Computed values

HSEsol predicts that NbS2I2 [C2/m, No. 12] has an E_form of -0.82 eV atom⁻¹.

r²SCAN+U gives LiMn2F6 [Pc] an E_form of -2.90 eV atom⁻¹.

PBE predicts that Cr3Mn4C3 [P6_3mc, No. 186] (spin-unpolarized) has an E_form of -0.07 eV atom⁻¹.

r2SCAN predicts that CuCoMnSe4 [Imma, No. 74] has an E_form of -0.49 eV atom⁻¹.

r2SCAN gives Sr4AgPSe2 [Cmmm] an E_form of -1.56 eV atom⁻¹.

r²SCAN+rVV10 predicts that CsOsTeO6 [P-4m2, No. 115] has an E_form of -1.40 eV atom⁻¹.

r2SCAN gives Na3OCl [Pm-3m, No. 221] an E_form of -1.65 eV atom⁻¹.

r2SCAN predicts that KTiNi5As2 [P4/mmm, No. 123] has an E_form of -0.47 eV atom⁻¹.

r²SCAN+rVV10 predicts that RbAg3S2 [P-3m1, No. 164] has an E_form of -0.46 eV atom⁻¹.

r²SCAN+rVV10 gives BiB3O6 [C2, No. 5] an E_form of -2.33 eV atom⁻¹.

r2SCAN gives Fe4(OH)3Br5 [P1, No. 1] an E_form of -0.92 eV atom⁻¹.

r²SCAN+U predicts that Li2NiFe2O5 [Cmcm, No. 63] has an E_form of -1.79 eV atom⁻¹.

r2SCAN predicts that KLa2CuS6 [C2/c] has an E_form of -1.59 eV atom⁻¹.

r²SCANh predicts that Bi2O2(TeO3) [Cm, No. 8] has an E_form of -1.16 eV atom⁻¹.

r2SCAN gives LiNi2(PO4)2 [Amm2, No. 38] an E_form of -1.97 eV atom⁻¹.

HSE06+D3 gives TiSiSe3 [R-3, No. 148] an E_form of -0.93 eV atom⁻¹.

r²SCAN+rVV10 predicts that CsZnCrSe3 [Cmcm] has an E_form of -1.02 eV atom⁻¹.

r²SCAN+rVV10 predicts that Rb2NaLiTe2 [P4/nmm, No. 129] has an E_form of -1.23 eV atom⁻¹.

PBE gives Er3Nb2B10 [P6/mmm, No. 191] (spin-unpolarized) an E_form of -0.71 eV atom⁻¹.

r2SCAN gives Fe2CuSi [F-43m] an E_form of -0.07 eV atom⁻¹.

r2SCAN predicts that Na2LiPO4 [Pmn2_1, No. 31] has an E_form of -2.41 eV atom⁻¹.

r2SCAN predicts that NaCdSb [P4/nmm, No. 129] has an E_form of -0.43 eV atom⁻¹.

r²SCAN+rVV10 gives HS2O4Cl3 [P-1, No. 2] an E_form of -0.81 eV atom⁻¹.

r²SCANh gives BaSbO3 [R-3, No. 148] an E_form of -2.19 eV atom⁻¹.

r2SCAN gives CuMo2Br3Cl4 [P2_1/m, No. 11] an E_form of -0.90 eV atom⁻¹.

vdW-DF-cx gives CaSnS2 [I41/amd] an E_form of -1.37 eV atom⁻¹.

r²SCAN+rVV10 gives Si2O3Cl2 [P321, No. 150] an E_form of -2.46 eV atom⁻¹.

PBE predicts that K2S [Fm-3m] has an E_form of -1.08 eV atom⁻¹. Experiment gives it a formation enthalpy of -380.6 kJ/mol (powder, 298.15 K, National Bureau of Standards selected value from evaluated thermochemical measurements).

r²SCAN+D4 gives Li3MoCl6 [R3m, No. 160] an E_form of -1.71 eV atom⁻¹.

r2SCAN predicts that Na4Sr2O(PO4)2 [I4/m, No. 87] has an E_form of -2.61 eV atom⁻¹.

r²SCAN+D4 predicts that S8O [P-1, No. 2] has an E_form of -0.10 eV atom⁻¹.

r2SCAN gives Pt2Sn3Sb3 [R-3, No. 148] an E_form of -0.39 eV atom⁻¹.